Computed values

Task: estimate the r²SCAN result for Sn<sub>2</sub>SeTe (space group P4/mmm, #123) (biaxially strained by +2.25% in the (100) plane).
Answer: lattice parameter c 6.357 Å, ρ<sub>calc</sub> 5.990 g/cm^3, average nearest-neighbor distance ⟨d<sub>NN</sub>⟩ 3.113 Å, smallest first-neighbour distance of tin 3.113 Å, longest Sn–X distance (X = first-shell neighbor) 3.178 Å and lattice strain perpendicular to the (100) planes -1.527 %

Q: What does PBE give for rhombohedral BaTiO3 (space group R3m) (-0.8% biaxial strain in the (10-10) plane)?
A: The lattice parameter c is 7.040 Å, the ρ<sub>calc</sub> is 5.773 g/cm^3, the average nearest-neighbor distance ⟨d<sub>NN</sub>⟩ is 2.056 Å, the smallest first-neighbour distance of oxygen is 1.853 Å, the longest O–X distance (X = first-shell neighbor) is 1.891 Å and the lattice strain perpendicular to the (10-10) planes is 0.693 %.
When unstrained BaTiO3 (R3m) is measured, a = 5.655, c = 6.953 Å (diffraction). When unstrained BaTiO3 (tetragonal, P4mm) is measured, the density is 5.9988 g/cm³ (single crystal, 298 K).

Q: What does rev-vdW-DF2 give for TlSbPF (space group R3m, #160) (remark: doubtful)?
A: The lattice parameter c is 22.10 Å.

Q: What does PBEsol give for tantalum molybdenum nitride (TaMoN<sub>2</sub>) (space group P-6, #174) (+2% strain applied along the [11-20] axis)?
A: The lattice parameter c is 5.717 Å, the ρ<sub>calc</sub> is 11.46 g/cm^3, the average nearest-neighbor distance ⟨d<sub>NN</sub>⟩ is 2.056 Å, the smallest first-neighbour distance of tantalum is 2.128 Å, the longest Ta–X distance (X = first-shell neighbor) is 2.164 Å and the strain averaged over the two transverse directions is -0.655 %.

Q: What does PBEsol give for Ge<sub>3</sub>N<sub>4</sub> (space group P31c, #159) (biaxially strained by -1% in the (10-10) plane)?
A: The lattice parameter c is 5.892 Å, the ρ<sub>calc</sub> is 5.278 g/cm^3, the average nearest-neighbor distance ⟨d<sub>NN</sub>⟩ is 1.828 Å, the smallest first-neighbour distance of nitrogen is 1.819 Å, the longest N–X distance (X = first-shell neighbor) is 1.849 Å and the lattice strain perpendicular to the (10-10) planes is 0.743 %.
Experimentally, unstrained Ge3N4 (α, P31c) has a = 8.196, c = 5.93 Å and a density of 5.25 g/cm³.

Q: What does PBE give for barium monoferrite (BaFe<sub>2</sub>S<sub>4</sub>) (-1% strain applied along the [100] axis)?
A: The lattice parameter c is 5.216 Å, the ρ<sub>calc</sub> is 4.007 g/cm^3, the average nearest-neighbor distance ⟨d<sub>NN</sub>⟩ is 2.362 Å, the smallest first-neighbour distance of sulfur is 2.202 Å, the longest S–X distance (X = first-shell neighbor) is 2.205 Å and the strain averaged over the two transverse directions is 0.342 %.
In experiments on unstrained BaFe2S4 (β, I4/m), a = 7.678, c = 5.292 Å.

Task: estimate the PBEsol result for scandium niobium carbide (ScNbC<sub>2</sub>) (space group R-3m, #166) (biaxially strained by -1% in the (11-20) plane).
Answer: lattice parameter c 15.62 Å, ρ<sub>calc</sub> 5.938 g/cm^3, average nearest-neighbor distance ⟨d<sub>NN</sub>⟩ 2.215 Å, smallest first-neighbour distance of scandium 2.273 Å, longest Sc–X distance (X = first-shell neighbor) 2.291 Å and lattice strain perpendicular to the (11-20) planes 0.551 %

Task: estimate the r²SCAN result for thiogallate-type CdAl<sub>2</sub>S<sub>4</sub> (biaxially strained by +2.4% in the (110) plane).
Answer: lattice parameter c 10.39 Å, ρ<sub>calc</sub> 2.983 g/cm^3, average nearest-neighbor distance ⟨d<sub>NN</sub>⟩ 2.305 Å, smallest first-neighbour distance of aluminum 2.263 Å, longest Al–X distance (X = first-shell neighbor) 2.278 Å and lattice strain perpendicular to the (110) planes -1.540 %
As measured, unstrained CdAl2S4 (tetragonal, I-4) has a density of 3.04 g/cm³ (experimental). As measured, unstrained CdAl2S4 (thiogallate, I-4) has a = 5.564, c = 10.32 Å.

Q: What does PBEsol give for Ga<sub>3</sub>NO<sub>3</sub> (space group P6<sub>3</sub>/m, #176) (biaxially strained by +1.2% in the (10-10) plane)?
A: The lattice parameter c is 3.147 Å, the ρ<sub>calc</sub> is 4.869 g/cm^3, the average nearest-neighbor distance ⟨d<sub>NN</sub>⟩ is 1.859 Å, the smallest first-neighbour distance of gallium is 1.831 Å, the longest Ga–X distance (X = first-shell neighbor) is 1.902 Å and the lattice strain perpendicular to the (10-10) planes is -1.249 %.

Task: estimate the PBE result for Chevrel-phase Mo<sub>6</sub>AgS<sub>8</sub> (+1.5% strain applied along the [1-100] axis).
Answer: lattice parameter c 10.80 Å, ρ<sub>calc</sub> 5.597 g/cm^3, average nearest-neighbor distance ⟨d<sub>NN</sub>⟩ 2.422 Å, smallest first-neighbour distance of sulfur 2.399 Å, longest S–X distance (X = first-shell neighbor) 2.484 Å and strain averaged over the two transverse directions -0.421 %
In experiments on unstrained Mo6AgS8 (rhombohedral Chevrel phase, R-3), a = 9.307, c = 10.832 Å.

Task: estimate the PBE result for CoGa3 (space group P42/mnm) (+1% uniaxial strain along [100]).
Answer: lattice parameter c 6.462 Å, ρ<sub>calc</sub> 6.943 g/cm^3, average nearest-neighbor distance ⟨d<sub>NN</sub>⟩ 2.383 Å, smallest first-neighbour distance of gallium 2.377 Å, longest Ga–X distance (X = first-shell neighbor) 2.916 Å and strain averaged over the two transverse directions -0.268 %
When unstrained CoGa3 (tetragonal, P42/mnm) is measured, a = 6.23, c = 6.431 Å.

Task: estimate the PBEsol result for intermetallic TiMo (space group R-3m, #166) (remark: doubtful).
Answer: lattice parameter c 12.11 Å

Q: What does PBE+D3(BJ) give for BrF<sub>3</sub> (space group Cmc2<sub>1</sub>, #36) (biaxially strained by +1% in the (001) plane)?
A: The lattice parameter c is 5.987 Å, the ρ<sub>calc</sub> is 3.310 g/cm^3, the average nearest-neighbor distance ⟨d<sub>NN</sub>⟩ is 1.878 Å, the smallest first-neighbour distance of fluorine is 1.807 Å and the longest F–X distance (X = first-shell neighbor) is 2.136 Å.
Experimentally, BrF3 (Cmc21) has a = 5.315, b = 7.305, c = 6.624 Å (diffraction, on the paper's own axes).

Task: estimate the PBEsol result for TiSiO<sub>4</sub> (space group P-4m2, #115) (under 5 GPa) (remark: doubtful).
Answer: lattice parameter c 5.371 Å

Task: estimate the PBE+D3(BJ) result for PbZnSeTe (space group R3m, #160) (remark: doubtful).
Answer: lattice parameter c 23.76 Å

Q: What does PBEsol give for SnGeTe<sub>2</sub> (space group R-3m, #166) (biaxially strained by -1% in the (11-20) plane)?
A: The lattice parameter c is 20.98 Å, the ρ<sub>calc</sub> is 6.636 g/cm^3, the average nearest-neighbor distance ⟨d<sub>NN</sub>⟩ is 2.983 Å, the smallest first-neighbour distance of germanium is 2.945 Å, the longest Ge–X distance (X = first-shell neighbor) is 2.970 Å and the lattice strain perpendicular to the (11-20) planes is 0.580 %.

Task: estimate the PBE result for Si7C3 (space group R3m) (+0.75% biaxial strain in the (0001) plane).
Answer: lattice parameter c 43.92 Å, ρ<sub>calc</sub> 2.832 g/cm^3, average nearest-neighbor distance ⟨d<sub>NN</sub>⟩ 1.992 Å, smallest first-neighbour distance of carbon 1.897 Å, longest C–X distance (X = first-shell neighbor) 1.984 Å and lattice strain perpendicular to the (0001) planes -0.389 %

Q: What does PBEsol give for calcium zinc phosphide (CaZn<sub>2</sub>P<sub>2</sub>) (space group P-3m1, #164) (biaxially strained by -1.5% in the (10-10) plane)?
A: The lattice parameter c is 6.634 Å, the ρ<sub>calc</sub> is 4.267 g/cm^3, the average nearest-neighbor distance ⟨d<sub>NN</sub>⟩ is 2.487 Å, the smallest first-neighbour distance of phosphorus is 2.393 Å, the longest P–X distance (X = first-shell neighbor) is 2.478 Å and the lattice strain perpendicular to the (10-10) planes is 0.764 %.
Experiment gives unstrained CaZn2P2 (trigonal P-3m1 Zintl phase) a = 4.038, c = 6.836 Å (powder X-ray diffraction refinement).

Q: What does rev-vdW-DF2 give for NbWSe<sub>2</sub>Te<sub>2</sub> (space group P-6m2, #187) (-1.5% strain applied along the [11-20] axis)?
A: The lattice parameter c is 13.38 Å, the ρ<sub>calc</sub> is 8.199 g/cm^3, the average nearest-neighbor distance ⟨d<sub>NN</sub>⟩ is 2.667 Å, the smallest first-neighbour distance of tellurium is 2.726 Å, the longest Te–X distance (X = first-shell neighbor) is 2.736 Å and the strain averaged over the two transverse directions is 0.386 %.

Task: estimate the PBE result for Li4AgCl5 (space group R-3m) (+2% uniaxial strain along [11-20]).
Answer: lattice parameter c 45.85 Å, ρ<sub>calc</sub> 2.841 g/cm^3, average nearest-neighbor distance ⟨d<sub>NN</sub>⟩ 2.587 Å, smallest first-neighbour distance of lithium 2.559 Å, longest Li–X distance (X = first-shell neighbor) 2.619 Å and strain averaged over the two transverse directions -0.515 %

Task: estimate the LDA result for HfZrC2 (space group P4/mmm) (-4.5% uniaxial strain along [100]).
Answer: lattice parameter c 4.639 Å, ρ<sub>calc</sub> 10.19 g/cm^3, average nearest-neighbor distance ⟨d<sub>NN</sub>⟩ 2.273 Å, smallest first-neighbour distance of hafnium 2.273 Å, longest Hf–X distance (X = first-shell neighbor) 2.320 Å and strain averaged over the two transverse directions 1.036 %

Q: What does PBEsol give for ScGaN2 (space group P-4m2) (+3% uniaxial strain along [100])?
A: The lattice parameter c is 4.575 Å, the ρ<sub>calc</sub> is 4.578 g/cm^3, the average nearest-neighbor distance ⟨d<sub>NN</sub>⟩ is 2.009 Å, the smallest first-neighbour distance of scandium is 2.071 Å, the longest Sc–X distance (X = first-shell neighbor) is 2.083 Å and the strain averaged over the two transverse directions is -0.948 %.

Q: What does PBE give for MgGePBi (space group R3m, #160) (+1.6% strain applied along the [1-100] axis) (remark: doubtful: the k-mesh, or the interpolation on it, may be too coarse)?
A: The lattice parameter c is 27.92 Å and the strain averaged over the two transverse directions is -0.173 %.

Task: estimate the PBE result for Ge3Sn (space group R3m) (+3% uniaxial strain along [11-20]).
Answer: lattice parameter c 20.71 Å, ρ<sub>calc</sub> 5.102 g/cm^3, average nearest-neighbor distance ⟨d<sub>NN</sub>⟩ 2.550 Å, smallest first-neighbour distance of germanium 2.498 Å, longest Ge–X distance (X = first-shell neighbor) 2.690 Å and strain averaged over the two transverse directions -0.670 %

Q: What does PBEsol give for zirconium platinum silicide (ZrPtSi) (space group P4<sub>2</sub>22, #93) (+1% strain applied along the [100] axis)?
A: The lattice parameter c is 6.002 Å, the ρ<sub>calc</sub> is 9.150 g/cm^3, the average nearest-neighbor distance ⟨d<sub>NN</sub>⟩ is 2.614 Å, the smallest first-neighbour distance of zirconium is 2.644 Å, the longest Zr–X distance (X = first-shell neighbor) is 3.105 Å and the strain averaged over the two transverse directions is -0.421 %.

Task: estimate the PBEsol result for hexagonal InN (biaxially strained by +1.5% in the (10-10) plane).
Answer: lattice parameter c 5.802 Å, ρ<sub>calc</sub> 6.790 g/cm^3, average nearest-neighbor distance ⟨d<sub>NN</sub>⟩ 2.165 Å, smallest first-neighbour distance of indium 2.165 Å, longest In–X distance (X = first-shell neighbor) 2.181 Å and lattice strain perpendicular to the (10-10) planes -1.335 %
As measured, unstrained InN (P63mc) has a = 3.533, c = 5.692 Å and a density of 6.81 g/cm³ (298 K).

Q: What does PBE give for indium gallium phosphide (InGaP<sub>2</sub>) (space group P3m1, #156) (biaxially strained by -0.75% in the (10-10) plane)?
A: The lattice parameter c is 19.77 Å, the ρ<sub>calc</sub> is 4.377 g/cm^3, the average nearest-neighbor distance ⟨d<sub>NN</sub>⟩ is 2.431 Å, the smallest first-neighbour distance of indium is 2.516 Å, the longest In–X distance (X = first-shell neighbor) is 2.561 Å and the lattice strain perpendicular to the (10-10) planes is 0.495 %.

Task: estimate the PBEsol result for HfZr2NbO8 (space group P-4m2) (+2% uniaxial strain along [100]).
Answer: lattice parameter c 10.20 Å, ρ<sub>calc</sub> 7.392 g/cm^3, average nearest-neighbor distance ⟨d<sub>NN</sub>⟩ 2.062 Å, smallest first-neighbour distance of niobium 2.030 Å, longest Nb–X distance (X = first-shell neighbor) 2.063 Å and strain averaged over the two transverse directions -0.622 %

Task: estimate the LDA result for intermetallic FeCo<sub>2</sub>Ni (space group P4/mmm, #123) (-2% strain applied along the [100] axis).
Answer: lattice parameter c 3.462 Å, ρ<sub>calc</sub> 9.533 g/cm^3, average nearest-neighbor distance ⟨d<sub>NN</sub>⟩ 2.416 Å, smallest first-neighbour distance of iron 2.416 Å, longest Fe–X distance (X = first-shell neighbor) 2.451 Å and strain averaged over the two transverse directions 0.831 %

Q: What does PBEsol give for intermetallic RbAu<sub>5</sub> (space group P6/mmm, #191) (remark: doubtful)?
A: The lattice parameter c is 4.429 Å.
Measurements on RbAu5 (P6/mmm) find a = 5.76, c = 4.448 Å (diffraction).

Task: estimate the LDA result for lithium lutetium chloride (Li<sub>2</sub>LuCl<sub>5</sub>) (space group I4/m, #87) (-1.5% strain applied along the [110] axis).
Answer: lattice parameter c 5.237 Å, ρ<sub>calc</sub> 3.597 g/cm^3, average nearest-neighbor distance ⟨d<sub>NN</sub>⟩ 2.346 Å, smallest first-neighbour distance of chlorine 2.270 Å, longest Cl–X distance (X = first-shell neighbor) 2.618 Å and strain averaged over the two transverse directions 0.418 %

Task: estimate the PBEsol result for intermetallic NiFe (space group R-3m, #166) (+2% strain applied along the [11-20] axis).
Answer: lattice parameter c 12.18 Å, ρ<sub>calc</sub> 8.795 g/cm^3, average nearest-neighbor distance ⟨d<sub>NN</sub>⟩ 2.462 Å, smallest first-neighbour distance of iron 2.462 Å, longest Fe–X distance (X = first-shell neighbor) 2.518 Å and strain averaged over the two transverse directions -0.645 %
In experiments on unstrained NiFe (tetrataenite, P4/mmm), the density is 8.275 g/cm³ (calculated from cell).